| Compound | Symmetry | measured | Method | Remark | ΔH_f [eV per atom] |
|---|---|---|---|---|---|
| ordered Al0.5In0.5P0.25As0.25Sb0.5 | Cm | - | PBEsol | - | -0.17 |
| GeSbS3 | R-3 | - | rVV10 | doubtful: the reference from which the result counts may be unsound | -0.36 |
| ordered K0.5Rb0.5ClF | Cmcm | - | r²SCAN+D4 | - | -2.04 |
| Hf2CoPtGe2 | P3m1 | - | LDA | - | -0.82 |
| Sr2AuAs | Fm-3m | - | SCAN | doubtful: it includes the strain energy of another functional's geometry | -1.14 |
| La3AsO6 | R-3 | - | r2SCAN | - | -2.93 |
| SbAs3O4F4 | P1 | - | rev-vdW-DF2 | doubtful: it includes the strain energy of another functional's geometry | -1.74 |
| SnSe2 | P63/mmc | SnSe2 (P-3m1): formation enthalpy -120 kJ/mol (298 K, thermochemical tables) | LDA | - | -0.19 |
| SrPdO3 | P6322 | - | HSE06 | doubtful: it includes the strain energy of another functional's geometry | -1.45 |
| MgTiCuZn | F-43m | - | SCAN | doubtful: it includes the strain energy of another functional's geometry | -0.19 |
| CaMg2As2O8 | P-3 | - | optPBE-vdW | - | -2.27 |
| Mo4SiC2P | P-6m2 | - | PET-OMAD-S (machine-learned potential) | - | -0.26 |
| Cd2HgSe2Te | P3m1 | - | r²SCAN-L | doubtful: it includes the strain energy of another functional's geometry | -0.48 |
| Ga6AsP3Sb2 | P1 | - | PBEsol | - | -0.26 |
| AuAg3In2 | Pm | - | SevenNet-l3i5 (machine-learned potential) | - | -0.06 |
| K2NaSb | F-43m | - | PBEsol | - | -0.40 |
| Mg2Lu3In | P-3m1 | - | HSE06 | - | -0.26 |
| Zr2NbAu | P4/mmm | - | RPA@r²SCAN | - | -0.27 |
| ZrNi4Ga | F-43m | - | HSE06 | - | -0.37 |
| ordered AuGaS1.5Se0.5 | C2 | - | GAM | - | -0.34 |
| Y2ZnGa3Al4 | P-4m2 | - | PBEsol | - | -0.37 |
| Ge3C | P63mc | - | PET-MAD-S 1.6 (machine-learned potential) | - | 0.56 |
| Y6Ag3AuIn2 | I4mm | - | optB86b-vdW | doubtful: it includes the strain energy of another functional's geometry | -0.51 |
| BaMgIn3 | I-4m2 | - | rSCAN | doubtful: it includes the strain energy of another functional's geometry | -0.49 |
| TiSnO4 | I-4m2 | - | MS-PBEl | - | -2.27 |
| PdCu2Ag | P4/mmm | - | vdW-DF3-opt1 | - | -0.04 |
| KMgCuSe2 | P2/c | - | PBEsol | - | -0.88 |
| Hf4Ta4Se3S | I4mm | - | MACE-MPA-0 (machine-learned potential) | doubtful: it includes the strain energy of another functional's geometry | -0.79 |
| Al2Te2ClBr | Cm | - | rVV10 | - | -0.91 |
| Mo8SiGe3 | P422 | - | AM05 | - | -0.11 |
| CaNi | P63/mmc | - | HSE06 | - | 0.01 |
| ordered Ba1.5Sr0.5ZnBiSb | Pm | - | PET-OMat-S (machine-learned potential) | - | -0.76 |